First-principles data

Th2Be [I4/mcm] was studied in DFT (r2SCAN), where its density equals 10.52 g/cm³, its cohesive energy equals 5.14 eV/atom and its states at Fermi level equals 0.85 per eV per atom. Within DFT (r2SCAN), Mg2P2O7·3H2O [No. 1] is found to have an electronic permittivity by r2SCAN of 2.56. Within DFT (r2SCAN), Y3Sc2Al5B20 [No. 65] is found to have an energy above competing phases of 14 meV/atom and a states at Fermi level of 0.12 per eV per atom. Within r2SCAN+U, CaCoMnO5 [No. 2] is found to have a formation energy of -1.97 eV per atom. NaGaTe2 [No. 140] was studied in r2SCANh, where its volume equals 29.1 Å³ per atom. Na3Mn(CO3)As [No. 4] was studied in DFT (r2SCAN), where its volume equals 15.4 Å³ per atom. HfB4 (hafnium tetraboride) [No. 127] was studied in DFT (PBE), where its calculated band gap equals 0.00 eV. LiHfCuP2 [No. 156] was studied in DFT (r2SCAN), where its shear modulus equals 71 GPa and its Young's modulus equals 174 GPa. Ta2Ir7B [No. 8] was studied in DFT (PBE), where its volume equals 14.3 Å³ per atom. β-beryllia was studied in r2SCAN0, where its magnetic moment equals 0.00 μB per atom. Within r2SCAN+rVV10, HBO2 [P32] is found to have a calculated least direct gap of 8.60 eV. CrNb2O6 [No. 36] was studied in r2SCAN+U, where its volume equals 11.7 Å³ per atom. Cs2LiScP2 [Ibam] was studied in HSEsol, where its calculated least direct gap equals 2.09 eV, its density equals 3.68 g/cm³ and its energy above competing phases equals -28 meV/atom. AsN (arsenic mononitride) [No. 29] was studied in r2SCAN+rVV10, where its volume equals 15.8 Å³ per atom. CaVHO2 [No. 15] was studied in DFT (r2SCAN), where its volume equals 10.5 Å³ per atom. Ge2SiO6 [No. 136] was studied in r2SCAN+rVV10, where its formation energy equals -2.24 eV per atom. BaSrZr2O6 [Pmc21] was studied in DFT (r2SCAN), where its volume equals 14.4 Å³ per atom. RhTeCl [No. 186] was studied in hybrid DFT (HSE06), where its band gap by HSE06 equals 1.60 eV. Measurements on RhTeCl (Cm) find a band gap of 0.7 eV (295 K, transmission EELS onset). Er5Si2Sb2 [No. 64] was studied in DFT-LDA, where its volume equals 23.3 Å³ per atom. Within DFT (r2SCAN), FePd3H [Pm-3m] is found to have a formation energy of -0.13 eV per atom. LBO (LBO) was studied in r2SCAN+rVV10, where its formation energy equals -2.62 eV per atom. When it is measured, the formation enthalpy is -1113.7 kcal/mol for Li2B6O10 (polycrystal, 298 K, solution calorimetry). Within r2SCAN+rVV10, BiIr2AsS2 [No. 4] is found to have a magnetic moment of 0.00 μB per atom. RbLi2Br3 [Cmc21] was studied in r2SCAN+rVV10, where its formation energy equals -1.79 eV per atom. LuY2O4I [No. 63] was studied in DFT (r2SCAN), where its electronic permittivity by r2SCAN equals 4.21.